HSE06 run on CdZn3S4 in I-42m finished: computed E_gap = 2.95 eV; vs expt.: Cd0.25Zn0.75S (alloy, P63mc): band gap 3.2 eV (film, optical absorption)